Ca2AgSi3 (space group Fmmm), As substituting for Si (site 2 of 2), 1 in 12 by r2SCAN => cell parameter a 8.316 Å, unit cell dimension b 8.669 Å, cell length c 14.35 Å, mean distance between the dopant and its 3 nearest neighbours 2.457 Å, change in average atomic volume 0.375 %
Nb$_{13}$Pd$_{3}$ (space group Amm2) by r2SCAN => cell parameter a 6.612 Å, unit cell dimension b 9.267 Å, cell length c 9.101 Å
LaAg$_{8}$Cu$_{4}$ (space group C2/m), Pt$_{\mathrm{Ag}}$ center (14-fold site), 1/16 substitution by r2SCAN => cell parameter a 10.52 Å, unit cell dimension b 9.185 Å, cell length c 5.210 Å, mean distance between the dopant and its 14 nearest neighbours 2.963 Å, change in average atomic volume -0.572 %
Ga4TeSe3 (space group P63mc) by r²SCAN+D3(BJ) => cell parameter a 3.840 Å, cell length c 32.58 Å
Pt$_{2}$In$_{3}$ (space group P$\bar{3}$m1), Au$_{\mathrm{Pt}}$ center, 1/18 substitution by r2SCAN => cell parameter a 4.590 Å, cell length c 5.547 Å, mean distance between the dopant and its 11 nearest neighbours 2.958 Å, change in average atomic volume 0.516 %
Ti$_{8}$C$_{4}$O$_{3}$ (space group C2/m), S$_{\mathrm{C}}$ center (site 3 of 3), 1/8 substitution by r2SCAN => cell parameter a 8.690 Å, unit cell dimension b 8.720 Å, cell length c 6.117 Å, mean distance between the dopant and its 6 nearest neighbours 2.336 Å, change in average atomic volume 3.953 %
K$_{2}$CaHfSe$_{4}$ (space group P2/m), Sr$_{\mathrm{K}}$ center (site 2 of 2), 1/8 substitution by r2SCAN => cell parameter a 7.249 Å, unit cell dimension b 4.075 Å, cell length c 7.788 Å, mean distance between the dopant and its 6 nearest neighbours 3.103 Å, change in average atomic volume -1.086 %
PdNiZnIn (space group F$\bar{4}$3m) by r2SCAN => cell parameter a 6.168 Å, mass density 9.773 g/cm³, mean NN distance 2.671 Å, minimum atomic pair distance r$_{min}$ 2.671 Å
mercury tungstate (HgWO$_{4}$) (space group C2/c), Zn$_{\mathrm{Hg}}$ center, 1/4 substitution by r2SCAN => cell parameter a 11.26 Å, unit cell dimension b 6.039 Å, cell length c 5.078 Å, mean distance between the dopant and its 2 nearest neighbours 1.969 Å, change in average atomic volume -4.280 %
ordered Sn$_{0.125}$Ge$_{0.875}$Se (space group Pm), In$_{\mathrm{Ge}}$ center (site 5 of 7), 1/14 substitution by r²SCAN+rVV10 => cell parameter a 9.172 Å, unit cell dimension b 3.834 Å, cell length c 10.98 Å, mean distance between the dopant and its 3 nearest neighbours 2.776 Å, change in average atomic volume 0.309 %
Sc$_{3}$In$_{3}$Ga$_{2}$N$_{8}$ (space group P2/m), Mg$_{\mathrm{Ga}}$ center (site 2 of 2), 1/4 substitution by r2SCAN => cell parameter a 5.491 Å, unit cell dimension b 6.392 Å, cell length c 5.543 Å, mean distance between the dopant and its 6 nearest neighbours 2.263 Å, change in average atomic volume 0.531 %
BaIrP (space group P2$_{1}$3), S$_{\mathrm{P}}$ center, 1/8 substitution by r2SCAN => cell parameter a 6.495 Å, mean distance between the dopant and its 3 nearest neighbours 2.358 Å, change in average atomic volume -0.295 %
Tl$_{2}$TeCl$_{2}$Br$_{4}$ (space group C2/m) by r2SCAN => cell parameter a 12.59 Å, unit cell dimension b 7.539 Å, cell length c 7.676 Å
MoIrSi (space group Pnma), Ga$_{\mathrm{Si}}$ center, 1/8 substitution by r2SCAN => cell parameter a 6.292 Å, unit cell dimension b 3.819 Å, cell length c 7.111 Å, mean distance between the dopant and its 9 nearest neighbours 2.584 Å, change in average atomic volume 0.877 %
Mg4Ag8Ga4OF27 (space group Pm) by r2SCAN => cell parameter a 7.571 Å, unit cell dimension b 7.242 Å, cell length c 10.21 Å
TiRh$_{2}$Al$_{8}$ (space group Immm) by r2SCAN => cell parameter a 3.911 Å, unit cell dimension b 7.531 Å, cell length c 11.43 Å
In$_{4}$GaP$_{3}$Sb$_{2}$ (space group F222), Bi$_{\mathrm{Sb}}$ center, 1/6 substitution by r2SCAN => cell parameter a 6.070 Å, unit cell dimension b 6.071 Å, cell length c 30.59 Å, mean distance between the dopant and its 4 nearest neighbours 2.827 Å, change in average atomic volume 0.596 %
BaCoP$_{2}$O$_{7}$ (space group P$\bar{1}$) by r2SCAN => cell parameter a 5.320 Å, unit cell dimension b 7.350 Å, cell length c 7.596 Å [experiment: a = 5.323 Å (diffraction, on the paper's own axes)]
Ta3Nb4C3N4 (space group P3m1) by r2SCAN => cell parameter a 2.992 Å, cell length c 20.06 Å
Mn3N2 (space group P4/mmm), Fe substituting for Mn (5-fold site), 1 in 24 by r2SCAN => cell parameter a 2.957 Å, cell length c 12.05 Å, mean distance between the dopant and its 5 nearest neighbours 2.107 Å, change in average atomic volume -0.384 %
Mn$_{2}$CoSi (space group Pmmm), Ge$_{\mathrm{Si}}$ center, 1/8 substitution by r2SCAN (remark: doubtful) => cell parameter a 2.904 Å, unit cell dimension b 3.917 Å, cell length c 3.997 Å, mean distance between the dopant and its 8 nearest neighbours 2.479 Å, change in average atomic volume 1.299 %
Ba$_{2}$Pt$_{4}$GeSb$_{3}$ (space group P$\bar{4}$m2) by r2SCAN => cell parameter a 4.717 Å, cell length c 10.55 Å, mass density 10.56 g/cm³, mean NN distance 2.847 Å, Ba–neighbour distance averaged over the 18 closest atoms 3.608 Å
CuHg2GaSe4 (space group I-42m) by r2SCAN => cell parameter a 5.831 Å, cell length c 11.99 Å
KYRuH$_{6}$ (space group F$\bar{4}$3m) by HSE06 => cell parameter a 7.272 Å